- TiCu2Cs2Se4 in No. 132, (001) biaxial strain, ε = -1%: PBEsol volume 26.1 Å3/atom [lab value: unstrained TiCu2Cs2Se4 (P42/mcm): volume = 27.08 Å³/atom (153 K, diffraction)]
- ordered Cs0.5Na0.5HO in No. 6: HSE06@PBE calculated minimum vertical band gap 4.321 eV